How well do first-principles methods describe C16H23NO8 (P1)?

Volume
- calculated, r²SCAN+rVV10: 8.43 Å³/atom
- expt.: 9.02 Å³/atom (100 K, diffraction)